At the r2SCAN+U level, Li2Co3TeO8 (space group C2/m) shows a formation energy of -1.50 eV per atom. According to r2SCAN0, CsPO2S (space group P-1, no. 2) has a formation energy of -1.95 eV per atom. According to r2SCAN0, Be2SiO4 (space group R-3) has a formation energy of -3.08 eV per atom. Experimentally, it has a formation enthalpy of -2117 kJ/mol (298 K, NIST-JANAF thermochemical tables). At the r2SCAN+U level, Ni2Ba2O5 (space group Amm2, no. 38) shows a formation energy of -1.88 eV per atom. According to r2SCAN+rVV10, ZrCuSiP (space group P4/nmm) has a formation energy of -0.81 eV per atom. At the PBE level, PbF2 (space group P4_2/mnm, no. 136) shows a formation energy of -2.32 eV per atom. Measurements on PbF2 (phase not stated) find a formation enthalpy of -158.5 kcal/mol, or -2.291 eV/atom (single crystal, 298 K). According to r2SCAN+rVV10, Al2RaTe4 (space group Fddd, no. 70) has a formation energy of -1.02 eV per atom. According to r²SCAN, ScPaF8 (space group P-42c) has a formation energy of -4.09 eV per atom. According to r²SCAN, ZnIr4CaB4 (space group F222, no. 22) has a formation energy of -0.46 eV per atom. According to r2SCAN+rVV10, RuRbBrF5 (space group P2_1/m, no. 11) has a formation energy of -2.11 eV per atom. According to HSE06, BaCdTe2 (space group I4/mcm) has a formation energy of -1.25 eV per atom. At the r²SCAN level, MoW2VB6 (space group Amm2, no. 38) shows a formation energy of -0.46 eV per atom. At the r2SCAN+rVV10 level, CrO2H (space group Pmn2_1, no. 31) shows a formation energy of -1.98 eV per atom. Experiment gives Cr2O3(H2O) (phase not stated) a formation enthalpy of -358 kcal/mol (298 K). According to r²SCAN, NbEu2LaO6 (space group P2_1/c, no. 14) has a formation energy of -3.28 eV per atom. According to PBE, MnKS2 (space group I-42d, no. 122) has a formation energy of -0.84 eV per atom. At the r²SCAN level, AuK2H4 (space group I4/mmm, no. 139) shows a formation energy of -0.18 eV per atom.